How well do first-principles methods describe GdMnGe (Pnma)?

Volume: calculated: r2SCAN meta-GGA 20.44 Å³/atom | experiment: 20.21 Å³/atom (diffraction); 20.35 Å³/atom (diffraction)